Computed values

SnGe5S2Se4 (C2/m) was studied in DFT-r2SCAN, where its lattice constant a equals 17.62 Å, its lattice constant b equals 3.904 Å, its lattice constant c equals 8.365 Å, its density equals 5.136 g/cm³, its mean distance to the nearest neighbour equals 2.628 Å and its β of the conventional cell equals 104.5 °.
Within DFT-PBEsol, CdS (P42/mnm) is found to have a lattice constant a of 7.098 Å, a lattice constant c of 4.154 Å, a density of 4.586 g/cm³ and a mean distance to the nearest neighbour of 2.500 Å. In the lab, CdS (phase not stated) shows a density of 4.82 g/cm³ (single crystal, hexagonal, class 6mm).
Within DFT-r2SCAN, CdLi2Te2 (P21/m) (under 0.5 GPa) is found to have a lattice constant a of 4.520 Å, a lattice constant b of 4.491 Å, a lattice constant c of 13.20 Å, a density of 4.732 g/cm³, a mean distance to the nearest neighbour of 2.818 Å and a shortest distance from Te to its first shell of neighbours of 2.759 Å.
Within DFT-r2SCAN, Ni2Nb3 (P63/mmc) is found to have a lattice constant a of 3.803 Å, a lattice constant c of 13.14 Å, a density of 7.992 g/cm³, a mean distance to the nearest neighbour of 2.485 Å, a shortest distance from Ni to its first shell of neighbours of 2.456 Å and a longest distance from Ni to its first shell of neighbours of 2.515 Å.
Within DFT-r2SCAN, PtNiTa (C2/m) ((001)-plane biaxial strain: +1%) is found to have a lattice constant a of 4.742 Å, a lattice constant b of 8.324 Å, a lattice constant c of 9.079 Å, a density of 16.12 g/cm³, a mean distance to the nearest neighbour of 2.578 Å and a shortest distance from Ta to its first shell of neighbours of 2.501 Å.
Within DFT-r2SCAN, FeCs2BrF6 (I4/mmm) (ε_[110] = +2.4%, uniaxial) is found to have a lattice constant a of 7.098 Å, a lattice constant c of 8.050 Å, a density of 4.223 g/cm³, a mean distance to the nearest neighbour of 2.191 Å, a shortest distance from Cs to its first shell of neighbours of 3.253 Å and a longest distance from Cs to its first shell of neighbours of 3.549 Å.
C16H10HgN4O2 (P-1) was studied in r2SCAN+D3(BJ), where its lattice constant a equals 4.586 Å, its lattice constant b equals 7.315 Å, its lattice constant c equals 10.72 Å, its density equals 2.421 g/cm³, its mean distance to the nearest neighbour equals 1.197 Å and its shortest distance from Hg to its first shell of neighbours equals 2.054 Å. Experiment gives it a = 4.555, b = 7.537, c = 10.635 Å (single crystal, 85 K, single-crystal X-ray diffraction, on the paper's own axes).
Ni2AgCu5 (C2/m) (+1% biaxial strain in the (010) plane) was studied in DFT-PBEsol, where its lattice constant a equals 16.87 Å, its lattice constant b equals 2.545 Å, its lattice constant c equals 4.445 Å, its density equals 9.476 g/cm³, its mean distance to the nearest neighbour equals 2.495 Å and its shortest distance from Cu to its first shell of neighbours equals 2.470 Å.
Ni4FeRu (Pmmm) was studied in DFT-PBEsol, where its lattice constant a equals 2.507 Å, its lattice constant b equals 3.534 Å, its lattice constant c equals 7.475 Å, its density equals 9.820 g/cm³ and its mean distance to the nearest neighbour equals 2.463 Å.
Within DFT-r2SCAN, Al5Ni4Ta (P4/mmm) ((001)-plane biaxial strain: +0.5%) is found to have a lattice constant a of 2.879 Å, a lattice constant c of 15.32 Å, a density of 7.201 g/cm³, a mean distance to the nearest neighbour of 2.512 Å, a shortest distance from Ni to its first shell of neighbours of 2.467 Å and a longest distance from Ni to its first shell of neighbours of 2.484 Å.
Pd4Sr2As3 (I-4m2) (under 2 GPa) was studied in DFT-r2SCAN, where its lattice constant a equals 4.305 Å, its lattice constant c equals 19.84 Å, its density equals 7.456 g/cm³, its mean distance to the nearest neighbour equals 2.639 Å, its shortest distance from As to its first shell of neighbours equals 2.402 Å and its longest distance from As to its first shell of neighbours equals 2.882 Å.
Within r2SCAN+D3(BJ), C8H7BrO2 (P-1) ((001)-plane biaxial strain: -1%) is found to have a lattice constant a of 7.006 Å, a lattice constant b of 7.576 Å, a lattice constant c of 7.823 Å, a density of 1.927 g/cm³, a mean distance to the nearest neighbour of 1.186 Å and a shortest distance from C to its first shell of neighbours of 1.081 Å. Experiment gives C8H7BrO2 (P-1) a = 7.11, b = 7.747, c = 7.835 Å (single crystal, 173 K, single-crystal X-ray diffraction, on the paper's own axes).
Within DFT-PBEsol, PuGe3 (Pm-3m) (remark: not the ground state) is found to have a lattice constant a of 4.182 Å, a density of 10.48 g/cm³ and a mean distance to the nearest neighbour of 2.957 Å. In the lab, it shows a = 4.223 Å (cubic) and a density of 10.07 g/cm³ (AuCu3 type, X-ray).
WTa2SiC4 (P3m1) ((0001)-plane biaxial strain: +1.5%) was studied in DFT-r2SCAN, where its lattice constant a equals 3.303 Å, its lattice constant c equals 11.09 Å, its density equals 9.856 g/cm³, its mean distance to the nearest neighbour equals 1.987 Å, its shortest distance from Si to its first shell of neighbours equals 1.910 Å and its longest distance from Si to its first shell of neighbours equals 1.987 Å.
Within DFT-r2SCAN, Ca4Cs4AsPSb2 (Aem2) (under 1.5 GPa) is found to have a lattice constant a of 10.39 Å, a lattice constant b of 10.40 Å, a lattice constant c of 16.69 Å, a density of 3.836 g/cm³, a mean distance to the nearest neighbour of 3.200 Å and a shortest distance from Cs to its first shell of neighbours of 3.685 Å.
Within DFT-PBEsol, Pd6FeMg (P4/mmm) ((001)-plane biaxial strain: +1%) is found to have a lattice constant a of 3.904 Å, a lattice constant c of 7.602 Å, a density of 10.30 g/cm³, a mean distance to the nearest neighbour of 2.699 Å, a shortest distance from Pd to its first shell of neighbours of 2.679 Å and a longest distance from Pd to its first shell of neighbours of 2.771 Å.